Formula & Symmetry & Case & Method & Cell volume per atom [Å³/atom] & measured \\
\hline
orthorhombic Cu5AgPt2 & #65 & - & EAM (force field) & 12.7 & - \\
orthorhombic Ti2V2CN3 & #25 & - & PET-MAD-S 1.6 (machine-learned potential) & 9.2 & - \\
cubic SnNb3 & - & at a pressure of 3 GPa & PET-MAD-S 1.6 (machine-learned potential) & 18.4 & SnNb3 (Pm-3n) at ambient pressure: volume = 18.33 Å³/atom (diffraction) \\
cubic TiGe & #216 & - & PET-OMAD-S (machine-learned potential) & 24.0 & - \\
LaPt5 & P6/mmm & - & rSCAN & 18.7 & volume = 18.42 Å³/atom (diffraction) \\
rhombohedral Bi2NaKO6 & #146 & - & SevenNet-0 (machine-learned potential) & 16.6 & - \\
trigonal AuAg6Co5 & #156 & - & EAM (force field) & 14.7 & - \\
monoclinic NiPtGeSi & #6 & - & GGA-PBE & 14.6 & - \\
trigonal SnSi5 & #156 & - & GFN1-xTB (tight binding) & 23.4 & - \\
MoSi2-type Pd2Hf & - & - & GGA-PBE & 17.2 & - \\
tetragonal NbSF2 & #123 & - & SCAN & 19.8 & - \\
wurtzite SiGe & #186 & - & PET-MAD-S 1.6 (machine-learned potential) & 21.4 & - \\
rhombohedral In2TeSe & #160 & - & DFT-LDA & 31.2 & - \\
trigonal Al3Pt2 & #164 & at a pressure of 16 GPa & DFT-LDA & 14.5 & - \\
rhombohedral Ti2BiLiO6 & #146 & (0001)-plane biaxial strain: -1% & SevenNet-0 (machine-learned potential) & 11.6 & - \\
body-centered cubic Nb & - & at a pressure of 2 GPa & GGA-PBE & 18.0 & Nb (Im-3m) at ambient pressure: volume = 18.56 Å³/atom (diffraction) \\